Calculated properties

compound; space group; case; method; remark; average electron effective mass [m_0]; experiment
barium zirconium lead oxide Ba2ZrPbO6; P4/mmm; ε_biax = -0.5% in the (110) plane; GGA-PBE; -; 0.30; -
indium gallium phosphide InGaP2; Cm; uniaxially strained by -0.75% along [100]; GGA-PBE; -; 0.08; InGaP2 (alloy, F-43m): electron mass = 0.092 m_e (film, optically detected cyclotron resonance)
ScGe2SbTe5; P3m1; -; SCAN; -; 0.30; -
MgZnS10; C2/m; -; GLLB-SC; -; 2.21; -
hafnium zirconium titanium selenide Hf2ZrTiSe8; I-4; -; GGA-PBE; doubtful: the gap is so narrow that the bands may be inverted; 1.30; -
aluminum antimonide AlSb; -; ε_biax = +3% in the (111) plane; GGA-PBE; -; 0.16; unstrained AlSb (zincblende, F-43m): electron mass = 0.39 m_e (X minimum)
platinum palladium sulfide PtPdS4; -; atomically thin sheet, +1.5% in-plane biaxial strain; GGA-PBEsol; -; 0.40; -
β-quartz GeO2; P6_222; -; GGA-PBEsol; -; 0.39; -
copper indium tungsten oxide CuInW2O8; P2; -; LAK; -; 2.23; -
barium hafnium sulfide BaHfS3; P4mm; cell parameters taken from SrHfS3; GGA-PBEsol; -; 0.21; -
lead tin bromide PbSnBr4; R-3m; -; r2SCAN+rVV10; -; 0.45; -
In2GaAlAs4; Pmm2; -1.6% biaxial strain in the (100) plane; GGA-PBE; -; 0.04; -
barium zirconium tin oxide Ba2ZrSnO6; Fm-3m; uniaxially strained by -1.5% along [111]; GGA-PBE; -; 0.46; -
scandium indium gallium nitride Sc4InGaN6; Cm; -; vdW-DF-cx; -; 0.41; -
magnesium cadmium zinc selenide Mg2CdZn5Se8; R3m; ε_biax = -3% in the (0001) plane; GGA-PBE; -; 0.11; -
magnesium zinc indium nitride Mg3Zn3In4N8; C2; -; r²SCAN; -; 0.06; -
InGaO3; R3c; -; GLLB-SC; -; 0.23; -
lanthanum lutetium yttrium oxide LaLuY2O6; P3m1; -; GGA-PBE; doubtful; 1.67; -
yttrium oxide Y2O3; P2_1/m; ε_biax = +0.75% in the (010) plane; GGA-PBEsol; -; 0.99; -
lithium niobium oxide LiNbO3; C2/m; uniaxially strained by +0.8% along [010]; GGA-PBEsol; doubtful: the result may have an error that comes from the set-up or the analysis; 4.07; -
Al5As4Sb; R3m; -; GGA-PBE; -; 0.10; -
Mg2PCl; P-6m2; -; GGA-PBEsol; -; 0.28; -
Ge3SiO8; P2/m; (100)-plane biaxial strain: +2%, cell clamped out of plane; revTPSS; -; 0.22; -
39R-SiC; -; -; GFN1-xTB (tight binding); -; 0.64; SiC (α, wurtzite, P63mc): electron mass = 0.6 m_e